Compound	Space group	Case	Method	Remark	Result	lab value
Ga2Pd4ScZn	P4/mmm	-	PBEsol	-	lowest optical phonon at the zone centre (negative if imaginary) 70.95 cm⁻¹	-
As2Nb3SiZr3	P-62m	-	PBEsol+SOC	-	density of states within about 0.2 eV of the Fermi level 1.182 states/eV per atom	-
CSi3Sn4	P3m1	-	rSCAN	-	density of states within about 0.2 eV of the Fermi level 0.086 states/eV per atom	-
Cd5S2Se3	R3m	+1% biaxial strain in the (0001) plane	Stillinger-Weber (force field)	-	lowest optical phonon at the zone centre (negative if imaginary) 44.42 cm⁻¹	-
SrCuAs	P63/mmc	-	r2SCAN	-	lattice constant a 4.247 Å; lattice constant c 8.570 Å; density 5.610 g/cm³; mean distance to the nearest neighbour 2.720 Å	a = 4.273 Å (X-ray diffraction)
CdMnTe2	Pmm2	-	r2SCAN	not the ground state	lowest optical phonon at the zone centre (negative if imaginary) 26.57 cm⁻¹	-
AlLiO4Si	I-4	-	PET-MAD-S 1.6 (machine-learned potential)	without LO-TO splitting	top optical phonon 933 cm⁻¹	-
AlGa2N5Sc2	R3m	-	PET-OMat-S (machine-learned potential)	-	lowest optical phonon at the zone centre (negative if imaginary) 88.13 cm⁻¹	-
ordered PbS0.6Se0.4	R-3m	-	r2SCAN	-	energy of formation -0.69 eV per atom	-
Al2BaNiZn	I4mm	-	r2SCAN	-	energy of formation -0.24 eV per atom	-
ordered In0.8Al0.2Sb	R3m	-	HSE06	-	computed smallest direct gap 0.612 eV	-
Nb3Ti	P4/mmm	-	vdW-DF2	-	density of states within about 0.2 eV of the Fermi level 1.859 states/eV per atom; mean Fermi velocity 3.660 10⁵ m/s	-
Be3HgTe4	Amm2	-	LDA+SOC	-	computed band gap 0.45 eV	-
FrLuSe2	R-3m	-	PET-MAD-S 1.6 (machine-learned potential)	without LO-TO splitting	top optical phonon 160 cm⁻¹	-
P4W	C2/c	-	r2SCAN	-	energy of formation -0.30 eV per atom	-
KGdTe2	R-3m	-	PBEsol	-	net moment 1.75 μB per atom	-
B2Ba2CaSSe5	P1	-	LDA	doubtful: it includes the strain energy of another functional's geometry	energy of mixing from Ba2CaB2S6 and Ba2CaB2Se6 in the C2/m structure 0.041 meV/atom	-
ordered Hg0.25Zn0.75Te	Cm	-	r2SCAN	-	energy of formation -0.45 eV per atom	-
Cd3S2Te2Zn	P3m1	at 1.5 GPa	r2SCAN	-	lowest optical phonon at the zone centre (negative if imaginary) 21.80 cm⁻¹	-
Cl6HgPb	R-3	on the lattice of HgSnCl6	r2SCAN	-	lowest optical phonon at the zone centre (negative if imaginary) 40.65 cm⁻¹	-
At2Br3Cl3Fr3I	Cm	-	HSE06	-	computed band gap 2.94 eV	-
GeH6Na2Si	Pm	-	r2SCAN	-	hole mass (harmonic mean over directions) 0.714 m_e	-
Br3CaPZn2	Pm	-	DD-PBE0	-	computed smallest direct gap 3.419 eV	-
ordered Si0.4Ge0.6	R-3m	-	PET-MAD-S 1.6 (machine-learned potential)	-	volume 21.7 Å³ per atom	-